DFT results

ordered GdGa1.5Al3.5 (P6322) by PBE+U → a-axis length 5.474 Å, cell length c 17.59 Å
SnTiS4 (P3m1), P = 1 GPa by GLLB-SC → directional harmonic mean hole mass ⟨1/m_h*⟩⁻¹ 0.734 mₑ
CuPt-ordered InP0.5As0.5, +3% equibiaxial strain in (0001) by GFN1-xTB (tight binding) → min. optical phonon freq. at Γ (imag. as negative) 32.60 1/cm
KB2C6 (Amm2), ε = +1.5% along [010], all other strain components zero by PBE → ⟨d_NN⟩ 1.646 Å, minimum first-shell coordination distance d_min of B 1.528 Å, maximum distance from B to its first-shell neighbors 1.547 Å
rock-salt indium nitride by PBE → cell volume per atom 13.0 Å³ per atom [observed: InN (P63mc): volume 15.39 Å³/atom (diffraction)]
ordered Ge0.1875Si0.8125 (Cm), -1% uniaxial strain parallel to [100] by SevenNet-0 (machine-learned potential) → cell volume per atom 20.8 Å³ per atom
GaB2AsSb2 (Imm2) by r2SCAN → calculated E_g (direct) 1.426 eV
ordered Ge0.5Si0.5O2 (P2/m) by revTPSS (remark: doubtful: it includes the strain energy of another functional's geometry) → relative energy E_rel (reference: Pmn21 ordering) -2.709 meV atom⁻¹
Pb2SSe (Pmm2) by PBE → cell volume per atom 28.8 Å³ per atom
Mn3AlB (Pm-3m), at 10 GPa by LDA → cell volume per atom 10.5 Å³ per atom
Co4Mn3 (R-3m) by LDA → a-axis length 2.393 Å, cell length c 41.35 Å, calculated density 9.731 g/cc, ⟨d_NN⟩ 2.382 Å, minimum first-shell coordination distance d_min of Co 2.373 Å, maximum distance from Co to its first-shell neighbors 2.440 Å
CdI2-type palladium ditelluride, [1-100], [0001] shear strain component = +3.38% by PBEsol → density of electronic states g(E) within roughly 0.2 eV on either side of the Fermi level 0.477 states/eV per atom, strain energy per atom 1.801 meV atom⁻¹, shear stress τ 0.801 GPa